Computed values

With PBE0, we obtain for GaSb a calculated band gap of 1.50 eV. Measurements on GaSb (F-43m) find a band gap of 0.81 eV (zincblende, 4 K). Calculations on the (11-20) surface of NaAuSe in P63/mmc (4.4 Å film) with r²SCAN+D3(BJ) yield a calculated band gap of 1.09 eV. With PW91, we obtain for C3Ge5 in P-43m, no. 215 a calculated band gap of 0.00 eV. Calculations on CO2Ti2(100) surface in I-4m2, no. 119 (t_film = 9.8 Å) with HSE06 yield a calculated band gap of 0.88 eV.